Calculations on ZrFeH in Pmma with GGA-PBEsol yield a cell length a of 4.531 Å, a lattice parameter b of 3.199 Å, a lattice constant c of 4.615 Å, a theoretical density of 7.352 g cm⁻³ and an average nearest-neighbor distance of 1.915 Å.

With MS1, we obtain for C₂HfMg₂V₃ in P3m1, no. 156 (remark: doubtful: the average over energy may be far from the value at the Fermi level itself, and can even change the other way) a density of states within about 0.2 eV of the Fermi energy of 0.691 states/eV per atom.

Calculations on hcp Cu in P63/mmc with r²SCAN yield a softest optical mode frequency at q = 0 (negative if unstable) of 115.0 1/cm.

With GGA-PBEsol, we obtain for AlO₆SbZn₂ in R3, no. 146 (on the lattice of ScZn2SbO6) a computed band gap Eg of 1.3 eV.

Calculations on SSeSi in Ima2, no. 46 with PBEsol+D3 yield a hole conductivity effective mass (directional harmonic mean) of 1.270 m₀.

With HSE, we obtain for Al₅TaTi₄ in P4/mmm, no. 123 a density of states within about 0.2 eV of the Fermi energy of 0.449 states/eV per atom.

With r²SCAN, we obtain for wurtzite SeZn in P6₃mc, no. 186 a volume per atom of 23 Å3/atom. In the lab, it shows a volume of 22.39 Å³/atom (diffraction).

With r²SCAN, we obtain for BaO₅PbZr in C2/c, no. 15 (+0.5% biaxial strain in the (100) plane) an electron band mass of 0.40 m₀.

Calculations on CNNbTa in R3̄m, no. 166 with PET-OMat-S (machine-learned potential) (remark: without LO-TO splitting) yield a highest phonon wavenumber at q = 0 (without LO–TO splitting) of 696 1/cm.

With LDA (VWN), we obtain for CrPt₁₂Zn₃ in P4/mmm, no. 123 (-1.5% biaxial strain in the (001) plane, other dimensions held) a density of states within about 0.4 eV of the Fermi energy of 0.812 states/eV per atom, a spin polarisation of the electronic states near the Fermi level of 17.28 % and a max. atomic spin moment ms of 2.064 μB.

With revTPSS, we obtain for AlMg₂ in P2₁/m, no. 11 a volume per atom of 21 Å3/atom.

Calculations on ordered Ga₀.₇₅Al₀.₂₅P₀.₂₅As₀.₇₅ in P3m1, no. 156 (+1% biaxial strain in the (10-10) plane) with GW (G0W0 from PBEsol) yield a computed band gap Eg of 1.5 eV.

Calculations on CoO₂S₂Sr₂Zn in P3m1, no. 156 with HSE yield a cell length a of 3.921 Å, a lattice constant c of 11.55 Å, a theoretical density of 4.271 g cm⁻³ and an average nearest-neighbor distance of 2.143 Å.

Calculations on Ag₂O₃Si in P2₁2₁2₁, no. 19 (+1.5% biaxial strain in the (001) plane) with SevenNet-l3i5 (machine-learned potential) yield a volume per atom of 14 Å3/atom. In experiments on unstrained Ag2O3Si (P212121), the volume is 13.35 Å³/atom (diffraction).

Calculations on C₈H₆O₄ in P1̄, no. 2 (at 4 GPa) with PET-OMAD-S+D3(BJ) (machine-learned potential) (remark: without LO-TO splitting) yield a highest phonon wavenumber at q = 0 (without LO–TO splitting) of 3176 1/cm.

With GGA-PBEsol, we obtain for Cu₈Pd in I4/mmm, no. 139 (+2.4% uniaxial strain along [001]) a ΔE vs. the undeformed cell of 1.782 meV per atom and an axial stress under uniaxial loading (tensile positive) of 2.332 GPa.

With MS-B86bl, we obtain for Hf₂N₆V₃Zr in P6̄2m, no. 189 a volume per atom of 10 Å3/atom.

With GGA-PBEsol, we obtain for Co₃Ni₄Pt in P4/mmm, no. 123 a total magnetic moment per atom of 1.0 μ_B/atom.

With r²SCAN, we obtain for Al₆As₅Sb in R3, no. 146 a transverse sound velocity vt of the polycrystalline aggregate of 3.297 km/s and a Debye characteristic temperature from elastic data of 378.7 K.

Calculations on A15 Ta3Au in Pm-3n (-1.2% uniaxial strain along [110]) with GGA-PBEsol yield a density of states within about 0.2 eV of the Fermi energy of 1.451 states/eV per atom, a ΔE vs. the undeformed cell of 0.848 meV per atom and an axial stress under uniaxial loading (tensile positive) of -1.675 GPa.

With GGA-PBEsol, we obtain for MgMnBr6 in P312 a max. atomic spin moment ms of 2.868 μB, a spin-orbit-induced magnetic anisotropy energy (positive for an easy axis) of -0.171 meV per atom, a magnetocrystalline anisotropy constant K (K > 0 for an easy axis) of -1.106 MJ/m³ and a mL (most magnetic element) of 0.048 μB.

Calculations on ordered In₀.₅Ga₀.₅P in Pmm2, no. 25 with PBEsol+D3 yield a volume per atom of 18 Å3/atom.

Calculations on MoPtS₆V in Cm, no. 8 with r2SCAN+rVV10 yield a volume per atom of 18 Å3/atom.

With r²SCAN, we obtain for As₂Ga₃N in I4̄m2, no. 119 (+0.8% biaxial strain in the (001) plane) a volume per atom of 19 Å3/atom.

With r²SCAN, we obtain for Ba₃O₄Zn in Amm2, no. 38 a volume per atom of 22 Å3/atom.

Calculations on Cs₂F₄I₂Sn in I4/mmm, no. 139 with GGA-PBEsol yield a softest optical mode frequency at q = 0 (negative if unstable) of -69.77 1/cm.

With r2SCAN+D3(BJ), we obtain for C₃F₆ in P1̄, no. 2 (at 2 GPa) (remark: without LO-TO splitting) a highest phonon wavenumber at q = 0 (without LO–TO splitting) of 1824 1/cm.

With MS2, we obtain for Al₃CoCu₃Pt in P4mm, no. 99 a total magnetic moment per atom of 0.1 μ_B/atom.

With PET-OMat-S (machine-learned potential), we obtain for Fe₆InSi in P6̄m2, no. 187 a formation enthalpy of 0.0 eV/atom.

Calculations on AsF₃O₄Sn₃ in P1, no. 1 (on the lattice of Ge3AsO4F3) with GGA-PBEsol yield an average nearest-neighbor distance of 1.925 Å and a ⟨d⟩ from the Sn site to its 3 NNs of 2.176 Å.

With r²SCAN, we obtain for ordered Cs₀.₅K₀.₅TiO₆I in C2, no. 5 a computed lowest direct bandgap of 2.552 eV.

With HSE, we obtain for Na2ScBiSe2S2 in P2/m (+1.5% biaxial strain in the (001) plane, other dimensions held) a computed lowest direct bandgap of 2.658 eV, a median photon energy hν for optical transitions of 5.184 eV, a ΔE vs. the undeformed cell of 3.687 meV per atom and an average of the two in-plane principal stresses (tension taken as positive) of 1.807 GPa.